compound; symmetry; measured; theory; volume [Å³ per atom]
chalcopyrite CuAlS2; -; volume 18.57 Å³/atom (diffraction); optB88-vdW; 18.8
anatase TiO2; -; volume 11.36 Å³/atom (diffraction); r²SCAN+D3; 11.3
SrIn2O4; Pnma; volume 13.10 Å³/atom (diffraction); BLYP; 14.2
hcp Cd; -; volume 21.59 Å³/atom (diffraction); PBE0; 21.9
brannerite-type MgV2O6; -; volume 11.28 Å³/atom (diffraction); optB86b-vdW; 11.2
CrB-type NbB; Cmcm; volume 11.39 Å³/atom (diffraction); r²SCAN+D4; 11.3
perite PbBiO2Cl; -; volume 19.49 Å³/atom (diffraction); HSE06+D3; 18.8
Cu2CoSnS4; I-42m, #121; volume 19.63 Å³/atom (diffraction); r²SCAN0; 19.8
cubic SrF2; Fm-3m, #225; volume 15.54 Å³/atom (diffraction); r²SCANh; 16.1
A15 Nb3Pb; Pm-3n; volume 18.30 Å³/atom (diffraction); r²SCANh; 19.0
alpha-Fe2O3; -; volume 10.06 Å³/atom (diffraction); optB88-vdW; 9.9
green phase BaY2CuO5; -; volume 13.65 Å³/atom (diffraction); HSEsol; 13.2
NaYTe4O10; P42/nbc, #133; volume 16.82 Å³/atom (298 K, diffraction); r²SCAN+D3; 16.6
B1 RbH; -; volume 27.35 Å³/atom (298 K, diffraction); PET-OMATPES (a learned potential that was trained on r²SCAN), at its own relaxed structure and not DFT's; 27.0
C15 MgCu2; -; volume 14.42 Å³/atom (diffraction); HSEsol; 14.2
Ca2CuO3; Immm; volume 12.56 Å³/atom (diffraction); HSE06+D3; 12.0